Q: What does r²SCAN give for La4O2N2Se (#160) (remark: without LO-TO splitting)?
A: The highest zone-center phonon is 469 cm⁻¹.

Task: estimate the r²SCAN+rVV10 result for Ca3AsN (#74) (remark: without LO-TO splitting).
Answer: highest zone-center phonon 472 cm⁻¹

Q: What does HSE give for K2Pt(CN)4 (#14) (remark: without LO-TO splitting)?
A: The highest zone-center phonon is 2266 cm⁻¹.

Task: estimate the r²SCAN result for Na2(ClO4)Cl (#129) (remark: without LO-TO splitting).
Answer: highest zone-center phonon 1125 cm⁻¹

Q: What does r²SCAN+D4 give for YAs2O4Cl (P2/c) (remark: without LO-TO splitting)?
A: The highest zone-center phonon is 820 cm⁻¹.

Task: estimate the r²SCAN+rVV10 result for NaC2O2 (#14) (remark: without LO-TO splitting).
Answer: highest zone-center phonon 1828 cm⁻¹

Q: What does r²SCAN+rVV10 give for Ba2HfTe2Se2 (Pbam) (remark: without LO-TO splitting)?
A: The highest zone-center phonon is 197 cm⁻¹.

Task: estimate the r²SCAN result for CsNbMoO6 (#46) (remark: without LO-TO splitting).
Answer: highest zone-center phonon 946 cm⁻¹

Q: What does r²SCAN give for NaBa4Bi3O12 (#229) (remark: without LO-TO splitting)?
A: The highest zone-center phonon is 681 cm⁻¹.

Task: estimate the r²SCAN result for Cs4Ta3SbF24 (#148) (remark: without LO-TO splitting).
Answer: highest zone-center phonon 686 cm⁻¹

Q: What does r²SCAN+rVV10 give for KSbTe2 (Fd-3m) (remark: without LO-TO splitting)?
A: The highest zone-center phonon is 146 cm⁻¹.

Q: What does r²SCAN give for K4Nb3SbO12 (R3m) (remark: without LO-TO splitting)?
A: The highest zone-center phonon is 880 cm⁻¹.

Task: estimate the r²SCAN+rVV10 result for CdAlSiAs3 (#20) (remark: without LO-TO splitting).
Answer: highest zone-center phonon 406 cm⁻¹

Task: estimate the r²SCAN+rVV10 result for LiTl2YCl6 (#225) (remark: without LO-TO splitting).
Answer: highest zone-center phonon 312 cm⁻¹

Task: estimate the r²SCAN+rVV10 result for Ra2LaI2Br5 (#11) (remark: without LO-TO splitting).
Answer: highest zone-center phonon 153 cm⁻¹

Q: What does r²SCAN give for AgSbO3 (Fd-3m) (remark: without LO-TO splitting)?
A: The highest zone-center phonon is 824 cm⁻¹.

Q: What does r²SCAN+rVV10 give for CsCuMgS2 (#119) (remark: without LO-TO splitting)?
A: The highest zone-center phonon is 360 cm⁻¹.

Q: What does r²SCAN give for LiZnVO4 (#63) (remark: without LO-TO splitting)?
A: The highest zone-center phonon is 876 cm⁻¹.

Task: estimate the r²SCAN result for La2TeF4 (R-3m) (remark: without LO-TO splitting).
Answer: highest zone-center phonon 341 cm⁻¹

Task: estimate the r²SCAN result for alpha-ZnAl2S4 (remark: without LO-TO splitting).
Answer: highest zone-center phonon 442 cm⁻¹

Task: estimate the r²SCAN+rVV10 result for TlTaBr5Cl3 (#1) (remark: without LO-TO splitting).
Answer: highest zone-center phonon 365 cm⁻¹

Task: estimate the r²SCAN result for BaSrNF (R3m) (remark: without LO-TO splitting).
Answer: highest zone-center phonon 421 cm⁻¹

Q: What does r²SCAN give for matlockite-type SrClF (remark: without LO-TO splitting)?
A: The highest zone-center phonon is 314 cm⁻¹.

Task: estimate the r²SCAN+rVV10 result for Ga2TeSe4 (#87) (remark: without LO-TO splitting).
Answer: highest zone-center phonon 289 cm⁻¹

Q: What does r²SCAN give for Li2NbSbO6 (#5) (remark: without LO-TO splitting)?
A: The highest zone-center phonon is 713 cm⁻¹.

Q: What does r²SCAN+rVV10 give for M-YTaO4 (C2/c) (remark: without LO-TO splitting)?
A: The highest zone-center phonon is 824 cm⁻¹.
In experiments on it, the highest zone-centre phonon is 825 cm⁻¹ (powder, Raman at room temperature).

Task: estimate the DFT-LDA result for RbAgTa2O6 (#225) (remark: without LO-TO splitting).
Answer: highest zone-center phonon 940 cm⁻¹

Q: What does r²SCAN give for NaBO2 (#14) (remark: without LO-TO splitting)?
A: The highest zone-center phonon is 1465 cm⁻¹.

Q: What does r²SCAN+rVV10 give for chalcopyrite CaGeN2 (remark: without LO-TO splitting)?
A: The highest zone-center phonon is 789 cm⁻¹.

Task: estimate the r²SCAN+rVV10 result for Rb2WSe4 (#62) (remark: without LO-TO splitting).
Answer: highest zone-center phonon 330 cm⁻¹

Q: What does r²SCAN give for TlAgTe (Pnma) (remark: without LO-TO splitting)?
A: The highest zone-center phonon is 128 cm⁻¹.

Q: What does r²SCAN+D4 give for ScZr2O5Br (#31) (remark: without LO-TO splitting)?
A: The highest zone-center phonon is 726 cm⁻¹.